sulvanite Cu$_3$S$_4$V (P$\bar{4}$3m, cubic) / r2SCAN+rVV10 / incompressibility 50 GPa
Cs$_2$FSbSn (R3m, rhombohedral) / HSE06 / calculated minimum direct band gap 1.36 eV
BaLa$_3$LuO$_{13}$Si$_3$ (P2$_1$, monoclinic) / r2SCAN / G-modulus 55 GPa / Young's modulus 144 GPa
Tl$_8$YBi$_7$O$_{16}$ (thallium yttrium bismuth oxide) (P2, monoclinic) / r2SCAN / G-modulus 9 GPa / Young's modulus 23 GPa
In$_2$TiSe$_5$ (indium titanium selenide) (P$\bar{1}$, triclinic), (001) facet / r2SCAN+rVV10 / γ$_{surf}$ 0.31 J/m2
FeCo$_4$Si (iron cobalt silicide) (P3m1, trigonal) / r2SCAN / mean atomic volume 11.0 Å^3/atom
Mo$_2$O$_{11}$P$_2$ (Fmm2, orthorhombic), temperature: 300 / HSE06 / HSE06 κ$_{ph}$(300 K) along the crystallographic c axis from the Peierls–Boltzmann equation 1.67 W/m-K
SrCN2 (Pnma) / DD-r2SCANH with spin-orbit coupling / calculated electronic band gap 6.05 eV
C$_2$HfMg$_2$O$_3$Ti$_2$ (R$\bar{3}$m, rhombohedral) / r2SCAN / calculated electronic band gap 0.00 eV
Br$_{12}$CZr$_6$ (R$\bar{3}$, rhombohedral) / r2SCAN / mean atomic volume 27.2 Å^3/atom
GeO$_4$Si (Cmmm, orthorhombic) / r2SCAN / mass density 5.35 g cm⁻³ / signed distance to the hull of all other phases (positive above) 95 meV/atom / cohesive energy (E$_{coh}$) 5.64 eV per atom
STe$_3$Zn$_4$ (210) (Pmc2$_1$, orthorhombic) / r2SCAN / γ$_{surf}$ 0.29 J/m2
Mg$_2$GaTi$_9$N$_{12}$ (magnesium gallium titanium nitride) (P$\bar{3}$m1, trigonal) / r2SCAN / incompressibility 272 GPa
In$_5$S$_4$Se$_2$ (R$\bar{3}$m, rhombohedral) / r2SCAN+rVV10 / mass density 5.52 g cm⁻³ / signed distance to the hull of all other phases (positive above) 74 meV/atom / cohesive energy (E$_{coh}$) 3.46 eV per atom / electronic DOS g(E$_F$) 0.17 per eV per atom
PdSnSe$_4$ (palladium tin selenide) (P2/c, monoclinic), carriers: electrons, per-atom: 0.05 / r2SCAN / r2SCAN superconducting T$_c$ for n-type doping of 0.05 electrons/atom 2.4 K / anisotropic T$_c$ at a doping of 0.05 electrons per atom (r2SCAN) 2.7 K / electron-phonon coupling strength calculated with r2SCAN for 0.05 added electrons per atom 0.55 / ω$_{log}$ (r2SCAN, electron doping of 0.05 e/atom) 13.0 meV
Ni$_7$O$_8$ (nickel oxide) (C2/m, monoclinic), double counting: following, bands: r2scan, kelvin: 600, wavelength: 633 / r2SCAN+DMFT at 600 K with no U on the anions (remark: as a metal, which may be false) / paramagnetic band gap in the DMFT optical calculation 0.0 eV / DMFT-calculated reflectivity R at λ = 633 nm 20 % / DMFT absorption coefficient at 633 nm 16.1 per μm / DMFT optical spectral weight below 0.5 eV relative to band theory 4 % / DMFT-calculated solar-weighted absorptance of the optically smooth metal 80 % / visible light transmittance of a 10 nm metal film (DMFT) 69 %
LuFeCoSi$_2$ (lutetium iron cobalt silicide) (I$\bar{4}$m2, tetragonal) / r2SCAN / G-modulus 107 GPa / Young's modulus 265 GPa
praseodymium scandate (PrScO$_3$) (Pnma, orthorhombic) / r2SCAN, at 300 K with vibrations / r2SCAN volume at 300 K including vibrational effects 13.29 Å^3/atom [experimental value: volume = 13.01 Å³/atom (298 K, diffraction)]
AsBrZn$_2$ (I$\bar{4}$2d, tetragonal) / r2SCAN+rVV10 / mass density 4.85 g cm⁻³ / signed distance to the hull of all other phases (positive above) 17 meV/atom / cohesive energy (E$_{coh}$) 2.46 eV per atom
Cd$_2$CsMgPrS$_5$ (P3m1, trigonal) / HSE06 (remark: 4f levels left out) / calculated minimum direct band gap 2.97 eV / calculated band gap in the presence of spin-orbit coupling 2.93 eV
Cs$_3$NO$_3$W (P2$_1$2$_1$2$_1$, orthorhombic) / r2SCAN / mass density 5.38 g cm⁻³ / signed distance to the hull of all other phases (positive above) -64 meV/atom / cohesive energy (E$_{coh}$) 4.70 eV per atom
Pt5Hf4GeS20 (C2/m) / r2SCAN+rVV10 / G-modulus 23 GPa / Young's modulus 58 GPa
MgPd4Al3 (I4/mmm) / r2SCAN / heat of formation -0.87 eV per atom
Rb-Ni-Zn compound Rb$_2$NiZn$_6$ (P321, trigonal) / PBEsol / mean atomic volume 26.7 Å^3/atom